DFT results

- SrP3 in C2/m: HSE calculated band gap 0.92 eV
- Ba<sub>2</sub>CaWO<sub>6</sub> (barium calcium tungsten oxide) in Fm-3m: HSE calculated band gap 4.27 eV; vs observed: Ba2CaWO6 (I4/m): optical gap 3.6 eV (at room temperature, from the onset of optical absorption)
- Mg16ZrSn8Ge7P32 in I-4: r²SCANh calculated band gap 2.16 eV
- MgZnTeSe in R3m, start: r²SCAN: GW (G₀W₀@r²SCAN) calculated band gap 3.08 eV
- LN-type ZnSnO<sub>3</sub>: HSE calculated band gap 3.13 eV; vs observed: band gap 3.4 eV
- Mg3MoO6 in R-3: HSE06 with spin-orbit coupling calculated band gap 3.81 eV
- chalcopyrite AgGaS<sub>2</sub>: DD-r²SCANH with spin-orbit coupling calculated band gap 2.65 eV; vs observed: band gap 2.56 eV
- Y<sub>3</sub>AlSe<sub>6</sub> (yttrium aluminum selenide) in Cmc2<sub>1</sub>: DD-r²SCANH with spin-orbit coupling calculated band gap 2.99 eV